Calculated properties

[DFT (LDA)] Ti3VSi3Ge in Pm: volume = 14 Å^3/atom
[BLYP] Al2GaScN4 in Pm: electron band mass = 0.32 m_e
[DFT (PBE)] Sn7Si5 in P3m1: mass per unit volume = 4.586 g cm⁻³, mean nearest-neighbour (NN) spacing = 2.607 Å, a-axis lattice constant = 4.346 Å, unit cell dimension c = 21.50 Å, avg. NN distance at the Sn site (4 neighbors) = 2.731 Å
[MACE-MPA-0+D3(BJ) (machine-learned potential)] Ca4Bi2O in I4/mmm, +3% uniaxial strain along [001]: volume = 27 Å^3/atom
[DFT (PBEsol)] L12 MnNi3 in Pm-3m (remark: doubtful): Fermi-surface average of vF = 2.316 10⁵ m/s
[DFT (r2SCAN)] ZrGeSi2O8 in C2/m: calculated energy gap = 3.6 eV
[DFT (r2SCAN)] WSnO5 in Pmc21: a-axis lattice constant = 3.437 Å, b-axis lattice constant = 11.82 Å, unit cell dimension c = 5.436 Å, mass per unit volume = 5.752 g cm⁻³, mean nearest-neighbour (NN) spacing = 1.845 Å, distance from oxygen to the closest atom in its first coordination shell = 1.707 Å
[DFT (r2SCAN)] B2 PdCu in Pm-3m: compression modulus = 173 GPa
[DFT (PBEsol)] TiNb2Sr3O9 in P-3m1, +0.75% uniaxial strain along [0001]: mean density of states in a window of roughly ±0.4 eV centred on EF = 0.217 states/eV per atom, E(ε) − E(0) = 0.395 meV/atom, longitudinal stress in uniaxial tension (+) or compression (−) = 1.524 GPa
[DFT (LDA)] rock-salt CsCl in Fm-3m: orientationally averaged electronic relative permittivity εr,∞ = 2.640, zero-frequency electronic refractive index (directional average) = 1.625, birefringence n∥ − n⊥ relative to the optic axis = 0.000; vs experiment: refractive index = 1.543 (rock-salt, at 486 nm, high-temperature phase); CsCl (CsCl type, Pm-3m): electronic permittivity = 2.6 (infrared reflectivity oscillator fit)
[DFT (PBEsol)] Co8Mo3Ti in P-4m2, +1% biaxial strain in the (001) plane: a-axis lattice constant = 4.670 Å, unit cell dimension c = 6.470 Å, mass per unit volume = 9.500 g cm⁻³, mean nearest-neighbour (NN) spacing = 2.423 Å, distance from cobalt to the closest atom in its first coordination shell = 2.303 Å, maximum first-shell Co–neighbour separation r_max = 2.340 Å
[DFT (r2SCAN)] Cr3Si-type trimolybdenum silicide: volume = 15 Å^3/atom; vs experiment: volume = 14.58 Å³/atom (diffraction)